{"formula": "ZnTe", "case": "biaxially strained by +2.4% in the (001) plane", "lab value": "unstrained ZnTe (F-43m): highest zone-centre phonon = 176.8 cm⁻¹ (inelastic neutron scattering at room temperature)", "xc": "revPBE+D3(BJ)", "remark": "without LO-TO splitting", "highest zone-center phonon [cm-1]": 186}
{"formula": "NbS2", "sg": "P-3m1", "case": "+2% biaxial strain in the (0001) plane", "lab value": "unstrained NbS2 (3-layer polytype, R3m): highest zone-centre phonon = 450 cm⁻¹ (Raman spectroscopy)", "xc": "GFN1-xTB (tight binding)", "remark": "without LO-TO splitting", "highest zone-center phonon [cm-1]": 340}
{"formula": "tetragonal Cs2LiAlI6", "sg": "P4/mmm", "xc": "PET-MAD-S 1.6 (machine-learned potential)", "remark": "without LO-TO splitting", "highest zone-center phonon [cm-1]": 334}
{"formula": "tetragonal ZrAlC2", "sg": "P4/mmm", "xc": "PBE", "remark": "without LO-TO splitting", "highest zone-center phonon [cm-1]": 644}
{"formula": "monoclinic Mo5Ag", "sg": "P2/m", "xc": "EAM (force field)", "remark": "without LO-TO splitting", "highest zone-center phonon [cm-1]": 271}
{"formula": "rhombohedral Cd2SeTe", "sg": "R3m", "case": "biaxially strained by -1.5% in the (0001) plane", "xc": "Stillinger-Weber (force field)", "remark": "without LO-TO splitting", "highest zone-center phonon [cm-1]": 246}
{"formula": "rhombohedral Zr3N", "sg": "R-3c", "case": "biaxially strained by -2.25% in the (0001) plane", "xc": "BLYP", "remark": "without LO-TO splitting", "highest zone-center phonon [cm-1]": 467}
{"formula": "rhombohedral CdZnSSe", "sg": "R3m", "xc": "PBE", "remark": "without LO-TO splitting", "highest zone-center phonon [cm-1]": 262}